DFT results

## FrLiHgSe2 [I-4m2]
hybrid DFT (HSE06) results
calculated VBM–CBM gap: 1.67 eV

## ordered Sc₀.₅Al₀.₅N [P3m1, trigonal], (11-20) surface plane, 8.3 Å film
hybrid DFT (HSE06) results
calculated VBM–CBM gap: 3.30 eV

## Ti₄AlN₂O [Amm2, orthorhombic]
HSEsol results
calculated VBM–CBM gap: 0.00 eV

## ZnO [Cm, monoclinic]
hybrid DFT (HSE06) results
calculated VBM–CBM gap: 2.43 eV
experiment: ZnO (phase not stated): band gap = 3.37 eV (intrinsic ZnO)

## Al3InAsSb3 [Cm]
hybrid DFT (HSE06) results
calculated VBM–CBM gap: 1.45 eV

## TiRu₆Si₅ [Cmmm, orthorhombic], (010) surface plane, 18.7 Å film
hybrid DFT (HSE06) results
calculated VBM–CBM gap: 0.00 eV

## Cu₂ZrS₃ [P2₁/m, monoclinic], 2D sheet, 3 layers
rVV10 results
calculated VBM–CBM gap: 0.56 eV

## SrMg₃Cu [P2₁/m, monoclinic]
DFT (r2SCAN) results
calculated VBM–CBM gap: 0.00 eV

## Li₂BaSiTe₄ [I-42m, tetragonal], (100) surface plane, 3.7 Å film
DFT-PBEsol results
calculated VBM–CBM gap: 1.72 eV

## IrF₄ [Fdd2, orthorhombic], (010) surface plane, 9.5 Å film
hybrid DFT (HSE06) results
calculated VBM–CBM gap: 0.81 eV

## Fe₅Sn [P-3m1, trigonal], (10-10) surface plane, 3.5 Å film
DFT (LDA) results
calculated VBM–CBM gap: 0.00 eV

## Mg₂CdHgZn₂Te₆ [C2, monoclinic]
RS-DDH results
calculated VBM–CBM gap: 1.81 eV

## MgLa₂ [P4/mmm, tetragonal], (110) surface plane, 10.6 Å film
DFT (r2SCAN) results
calculated VBM–CBM gap: 0.00 eV

## Hg₄Pd₅ [I4/mmm, tetragonal]
OFR2 results
calculated VBM–CBM gap: 0.00 eV

## MgNi₄Ga₃ [R-3m, rhombohedral]
DFT (LDA) results
calculated VBM–CBM gap: 0.00 eV

## Sr₄Ag₄TeS₃Br₄ [I4mm, tetragonal]
TPSSh results
calculated VBM–CBM gap: 1.49 eV

## pyrite-type FeTe₂, (001) surface plane, 15.4 Å film
HISS results
calculated VBM–CBM gap: 1.54 eV
experiment: bulk FeTe2 (Pnnm): band gap = 0.35 eV (electrical transport)

## Po₂Bi₂S [R-3m, rhombohedral], 2D sheet, 1 layer
r2SCAN+D3(BJ) results
calculated VBM–CBM gap: 0.90 eV

## MgPb4Se5 [C2/m], (110) surface, 12.0 Å film
hybrid DFT (HSE06) results
calculated VBM–CBM gap: 1.76 eV

## InGaPAs [P222₁, orthorhombic]
r2SCAN0 results
calculated VBM–CBM gap: 2.12 eV

## Ti₃MoC₃ [Cmcm, orthorhombic], (001) surface plane, 10.7 Å film
DFT-PBEsol results
calculated VBM–CBM gap: 0.00 eV

## La₆CN₂ [P-1, triclinic], (110) surface plane, 12.4 Å film
hybrid DFT (HSE06) results
calculated VBM–CBM gap: 0.00 eV

## MnFe2Ni [P3m1], (11-20) surface, 4.9 Å film
hybrid DFT (HSE06) results
calculated VBM–CBM gap: 0.00 eV

## Ta₂MoMn [P4/mmm, tetragonal], (110) surface plane, 8.8 Å film
HSEsol results
calculated VBM–CBM gap: 0.00 eV